C14 TaFe2 | revPBE | computed band gap Eg 0.00 eV; vs measured: band gap 0 eV (metallic, no gap)
ZrSi3O8 [P-4m2], pressure: 6 GPa | PBE | computed band gap Eg 4.73 eV
alpha-molybdenum(VI) oxide [Pnma], +2% strain along the [100] axis, no transverse cell relaxation | HSE06@PBE | computed band gap Eg 3.33 eV; vs measured: unstrained MoO3 (orthorhombic layer structure, Pbnm, Pnma): band gap 3.05 eV (298 K)
MnAuP [P-62m], at the lattice parameters of MnNiP | PBE | computed band gap Eg 0.00 eV
β-GaAlO3, biaxially strained by +1.5% in the (001) plane, cell otherwise fixed | PBE0@PBE | computed band gap Eg 5.61 eV; vs measured: GaAlO3 (alloy, R-3c): band gap 6.45 eV (film, XPS energy-loss onset)
β-silicon carbide, (111)-plane biaxial strain: +2% | GW (G0W0@LDA) | computed band gap Eg 2.12 eV; vs measured: unstrained SiC (3C, F-43m): band gap 2.36 eV (300 K)
In5P2As3 [Imm2], (010)-plane biaxial strain: -0.75% | r²SCAN+rVV10 | computed band gap Eg 0.39 eV; vs measured: In5P2As3 (alloy, F-43m): band gap 0.79 eV (film, 77 K, photoluminescence)
InAl [Pm-3m], at the lattice parameters of InSn | SCAN | computed band gap Eg 0.00 eV